First-principles data

DFT-r2SCAN predicts that LaPdZn2Al (Imm2) has a density of states within about 0.2 eV of the Fermi level of 0.648 states/eV per atom, a shear modulus (Hill average) of 21.69 GPa, a Young's modulus (Hill average) of 59.99 GPa, a Poisson's ratio (Hill average) of 0.383, a longitudinal speed of sound in a polycrystal of 4.100 km/s and a transverse speed of sound in a polycrystal of 1.787 km/s. Stillinger-Weber (force field) gives HgZn5S2Te4 (#156) (remark: without LO-TO splitting) a highest zone-center phonon of 449 cm⁻¹. DFT-r2SCAN gives La3ScSe4O4 (C2) (remark: doubtful: the cell and its end members may not have kept one structure) an energy of mixing from ScSeO and LaSeO in the Cmce structure of 26.09 meV/atom. DFT-PBEsol predicts that GaAg3 (#221) has a lowest optical phonon at the zone centre (negative if imaginary) of 92.16 cm⁻¹. DFT-PBEsol predicts that Sn2Cu2AuAg3 (#38) has a phonon-limited resistivity at 300 K of 14 μΩ cm. DFT-HSE06 gives La3Si2N3O4 (#119) a formation energy of -2.3 eV per atom. DFT-r2SCAN predicts that Ga5InAs6 (#146) (remark: without LO-TO splitting) has a highest zone-center phonon of 266 cm⁻¹. DFT (LDA) predicts that SnSe2 (#160) (remark: doubtful: it relaxed to a cell whose proportions differ from the given one's by over 8%) has a volume of 23 Å³ per atom. Experiment gives SnSe2 (P-3m1) a volume of 25.73 Å³/atom (diffraction). DFT-PBEsol predicts that LiVCoAl (F-43m) (+1.2% biaxial strain in the (001) plane) has an energy relative to the unstrained cell of 2.882 meV/atom and a mean in-plane stress, positive in tension of 3.268 GPa. GW (G₀W₀@r2SCAN) predicts that TiZr2HfO8 (#121) (+2% biaxial strain in the (001) plane) has a calculated smallest direct gap of 5.379 eV. PET-OMAD-S (machine-learned potential) gives Sn2GeSi (#160) (+3% biaxial strain in the (0001) plane) an energy relative to the unstrained cell of 16.71 meV/atom and a mean in-plane stress, positive in tension of 3.042 GPa. r2SCAN+rVV10 predicts that TiFeTe (F-43m) has a volume of 17 Å³ per atom. DFT-r2SCAN predicts that TiReSn2S8 (C2/m) (on the lattice of ZrReSn2S8) has a density of states within about 0.4 eV of the Fermi level of 0.468 states/eV per atom. DFT-PBEsol gives Y2Ir2Cd (Immm) a phonon-limited resistivity at 300 K of 64 μΩ cm. DFT (LDA) predicts that Ga2Se3 (#109) (-1.2% biaxial strain in the (001) plane) has an energy relative to the unstrained cell of 1.979 meV/atom and a mean in-plane stress, positive in tension of -1.008 GPa. DFT (LDA) predicts that PbTa2 (#139) (-3.6% biaxial strain in the (110) plane) (remark: without LO-TO splitting) has a highest zone-center phonon of 189 cm⁻¹.